Computed values

crystal & symmetry & case & method & result & expt. \\
\hline
Ta5ZrC5 & C2/m, monoclinic & - & DFT-r2SCAN & ratio of the second-greatest to the greatest of the three principal plasma energies 0.97; share of sunlight that a flat surface absorbs 46 %; transmittance of daylight through a film 10 nm thick 24 %; plasmonic quality −ε1/ε2 at 633 nm 0.00; reflectance at 633 nm 49 %; contrast of the reflectance between polarisations at 633 nm 6 points & - \\
Al2MgTe2S2 & R-3m, rhombohedral & - & r2SCAN+rVV10 & volume 26.1 Å³ per atom & - \\
PdSb2 & Pa-3 & - & DFT-r2SCAN & volume 23.1 Å³ per atom & volume = 22.45 Å³/atom (diffraction) \\
Zn2TeS & I-42d, tetragonal & temperature: 600, bands: hse06, carriers: electrons, doping: 19 & AMSET without the carriers' screening of phonons (r2SCAN's bands fitted to HSE06's, with spin-orbit coupling) & Seebeck coefficient with 10¹⁹ electrons per cm³ at 600 K by AMSET -166 μV/K; peak power factor with electrons at 600 K by AMSET 4.7 μW/(cm K²); peak power factor with electrons at 600 K by AMSET along the best axis 4.7 μW/(cm K²); ratio of the best axis's peak power factor with electrons at 600 K by AMSET to the worst axis's at that doping 1.0; peak figure of merit with electrons at 600 K for an assumed lattice 0.23 & - \\
Zn2Cd2Te3Se & C2, monoclinic & - & AMSET without the carriers' screening of phonons (r2SCAN's bands fitted to HSE06's, with spin-orbit coupling) & mobility of holes at 600 K by AMSET 25 cm²/(V s); peak power factor with holes at 600 K by AMSET 11.5 μW/(cm K²); Seebeck coefficient with 10¹⁹ holes per cm³ at 600 K by AMSET 369 μV/K; peak figure of merit with holes at 600 K for an assumed lattice 0.47; mobility of holes at 600 K by AMSET along the second-best axis 23 cm²/(V s); rate at which polar phonons scatter holes in the pure crystal at 600 K 114.9 per ps & - \\
AlInTi4N2 & Pmma, orthorhombic & - & Boltzmann equation in r2SCAN & mean width of the phonons, as a share of their frequency, in r2SCAN at 300 K 0.6 % & - \\
Ga2Mg2S5 & P-3m1, trigonal & temperature: 300 & HSE06+D3 & lattice thermal conductivity in its best direction at 300 K by the Boltzmann equation in HSE06 16.20 W/(m K); mean lattice thermal conductivity with one isotope of each element at 300 K by the Boltzmann equation in HSE06 11.89 W/(m K); share of the heat-carrying phonons' scattering that is by four-phonon collisions at 300 K by the Boltzmann equation in HSE06 7.3 %; free path beyond which half of the heat is carried at 300 K by the Boltzmann equation in HSE06 48.5 nm; lattice thermal conductivity along a at 300 K by the Boltzmann equation in HSE06 16.20 W/(m K); lattice thermal conductivity along b at 300 K by the Boltzmann equation in HSE06 16.20 W/(m K) & - \\
InPd5Te & P4/mmm, tetragonal & - & DFT-r2SCAN & resistivity at 300 K of a square wire 8 nm wide in r2SCAN 42.2 μΩ cm & - \\
InY4Li2Ge4 & C2/m, monoclinic & - & DFT-r2SCAN & shear modulus 52 GPa; Young's modulus 124 GPa & - \\
Ta4Ca3O12 & Im-3m, cubic & - & DFT-r2SCAN & formation energy -3.15 eV per atom & - \\
B2 ZnZr(110) slab & - & - & DFT-r2SCAN & work function 4.09 eV & - \\
TiHfN & Cmmm, orthorhombic & - & r2SCAN, from the Fermi surface & mean plasma frequency 3.75 eV & - \\